Calculated properties

Crystal; Symmetry; System; lab value; Functional; Remark; Result
Sc2PbSb; R-3m, no. 166; -; -; r²SCAN+rVV10; -; "average DOS within approximately ±0.2 eV of the Fermi level 0.428 states/eV per atom; average Fermi velocity 5.417 10⁵ m/s"
WPt2Ni; I4/mmm, no. 139; -; -; SevenNet-l3i5 (machine-learned potential); -; "elastic tensor component C44 117.6 GPa; Poisson's ratio νH in the Hill approximation 0.353; vL (polycrystal) 4.616 km/s; speed of sound (shear waves, polycrystal) 2.198 km/s; Debye temperature from elastic constants 301.4 K"
BaLaRh2Ge2; P4mm; -; -; HSE12s; doubtful: it relaxed to a cell whose proportions differ from the given one's by over 8%; average DOS within approximately ±0.2 eV of the Fermi level 0.541 states/eV per atom
VMnIrNi; Pmmm, no. 47; -; -; DFT (r2SCAN); doubtful; "cell length a 3.653 Å; cell length b 3.672 Å; cell parameter along the c axis 3.808 Å; crystallographic density Dx 11.60 g/cm^3; mean nearest-neighbour (NN) spacing 2.590 Å"
ScPdCuGe2; I-4m2, no. 119; (001) in-plane biaxial strain of -1.2%; -; DFT (r2SCAN); -; calculated band gap Eg 0.00 eV
Cs2ThBr5I; I4mm, no. 107; -0.8% uniaxial deformation along [100]; -; DFT (r2SCAN); -; atomic volume 42.1 Å^3/atom
cubic sodium antimonide; Fm-3m, no. 225; -0.5% uniaxial deformation along [001]; unstrained Na3Sb (P63/mmc): volume 29.48 Å³/atom (diffraction); vdW-DF-cx; -; atomic volume 26.8 Å^3/atom
TiSTe; P-6m2; at 1.5 GPa; -; DFT (LDA); -; atomic volume 20.1 Å^3/atom
ZrRhPdCu; Pmmm, no. 47; -; -; vdW-DF3-opt1; -; calculated band gap Eg 0.00 eV
MnFeSi8; Cmmm, no. 65; -; -; HSE12s; doubtful: the cell isn't fully relaxed; net magnetization 0.26 Bohr magnetons per atom
Mg3Cu2Sn; P4/mmm; -; -; hybrid DFT (HSE06); -; heat of formation -0.08 eV/atom
Pd4Ga; Cmmm, no. 65; -; -; PET-OMat-S (machine-learned potential); -; lowest Γ-point phonon frequency excluding acoustic modes (imaginary reported as negative) 103.8 1/cm
2H-silver aluminate; -; -; -; DFT-PBEsol; -; "mean κ_lat (T = 300 K) 42.55 W/mK; phonon thermal conductivity perpendicular to the c-axis at 300 K 46.60 W/mK; lattice thermal conductivity in the c direction at 300 K 34.47 W/mK; κl,avg (300 K, no isotope scattering) 43.10 W/mK"
PbZn3S4; I-42m, no. 121; -; -; r²SCAN0; -; calculated band gap Eg 3.04 eV
Mg2La3Ag; P4/mmm, no. 123; -; -; vdW-DF2; -; calculated band gap Eg 0.00 eV
RbLi2Bi; R3m, no. 160; -; -; PET-OMat-S (machine-learned potential); -; lowest Γ-point phonon frequency excluding acoustic modes (imaginary reported as negative) 32.42 1/cm
Cu4InSn; F-43m, no. 216; -; -; DFT-PBEsol; -; bulk elastic modulus 114 GPa
Hf2TiSnC4; P3m1, no. 156; -; -; DFT-PBEsol; -; lowest Γ-point phonon frequency excluding acoustic modes (imaginary reported as negative) 66.05 1/cm
lithium niobite; R3m, no. 160; -; -; PBEsol+DMFT; -; "max. long-lived d moment (PM state) 0.000 Bohr magnetons; maximum equal-time d-shell moment 1.511 Bohr magnetons"
Co2GaGe; Fm-3m, no. 225; -; -; MACE-MPA-0 (machine-learned potential); without LO-TO splitting; top zone-centre optical mode 209 1/cm
In5GaP2Sb4; Cm, no. 8; -; -; r²SCAN+D3(BJ); -; atomic volume 30.3 Å^3/atom
Ca2Ir3Si; R-3m; -; -; DFT-PBEsol; -; electron-phonon resistivity at 300 K 70.0 μΩ cm
Zr5Cr; Cmmm, no. 65; -; -; DFT (r2SCAN); -; "crystallographic density Dx 6.414 g/cm^3; mean nearest-neighbour (NN) spacing 2.935 Å; cell length a 4.918 Å; cell length b 15.14 Å; cell parameter along the c axis 3.533 Å; average distance from the Zr site to its first coordination shell 3.231 Å"
Al2HfN2; R-3m, no. 166; -; -; HSE06+D3(BJ); -; bulk elastic modulus 203 GPa